At the PBEsol level, a neutral vacant Al site in LaYAl2O6 (R32) (calculated in a cell of 40 atoms) shows a net spin magnetization integrated over the cell of 2.981 Bohr magnetons and a max. atomic spin moment ms of 0.363 Bohr magnetons.
Experiment gives undoped MgTiO3 (R-3) a band gap of 3.7 eV (298 K). At the PBEsol level, a neutral vacant O site (3-fold site) in MgTiO3 (C2/m) (calculated in a cell of 30 atoms) shows a calculated largest energy gap near the Fermi level of 2.417 eV and a calculated highest occupied to lowest unoccupied eigenvalue gap of 0.055 eV.
At the PBEsol+D3 level, a (11-20)-oriented slab of GaAlAs2 (≈10-Å-thick layer, film plane {110} in the underlying cubic frame, outermost As exchanged for P) shows an E_vac − E_VBM of 5.31 eV.
At the MACE-MPA-0 (machine-learned potential) level, Ag2In2TeSe3 (Fmm2) shows a K0 of 39 GPa.
At the PET-OMat-S (machine-learned potential) level, K4I3Cl (Im-3m) shows a ΔEf of -1.62 eV per atom.
According to PBEsol, substitutional Co on the Si site (next to 3 Si and 1 Sn) in SnSi3 (R3m) (on 1 of 21 sublattice sites) has a unit-cell parameter a of 4.006 Å, a unit-cell parameter c of 19.68 Å, an average nearest-neighbor distance at the 4-coordinate dopant site of 2.282 Å and a relative change in volume per atom of -2.231 %.
According to PBE, substitutional Ta on the Zr site (site 3 of 3) in Hf2Zr3NbN6 (P3m1) (16.7% Ta-doped) has a density of states N(E) averaged over approximately EF ± 0.4 eV of 0.282 states/eV per atom.
In experiments on CdZn3O4 (alloy, P63mc), the band gap is 2.46 eV (film, near-band-edge luminescence). At the HSE06@PBE level, CdZn3O4 (Pm) shows a calculated largest energy gap near the Fermi level of 1.937 eV and a calculated highest occupied to lowest unoccupied eigenvalue gap of 1.937 eV.
According to PBEsol, an AuBi2(111) slab (Fm-3m) (12.3 Å thin film) (remark: doubtful: it includes the strain energy of another functional's geometry) has a surface formation energy of 0.58 J m⁻².
At the SCAN level, substitutional As on the N site (next to 3 Hf and 3 Zr) in HfZrTiN3 (P3m1) (on 1 of 12 sublattice sites) shows a density of states N(E) averaged over approximately EF ± 0.4 eV of 0.367 states/eV per atom.
At the HSE03 level, cubic Li2S shows a calculated band gap of 4.14 eV.
At the PBEsol level, a Ge2STe(11-20) slab (R3m) (4.0 Å thin film) shows an E_vac − E_VBM of 4.93 eV.